How well do first-principles methods describe MoNiP8 (P-31c)?

Volume. Calculations give 14.86 Å³/atom with PBE, 14.37 Å³/atom with PBEsol and 14.75 Å³/atom with r2SCAN. Experiment gives 14.63 Å³/atom (diffraction).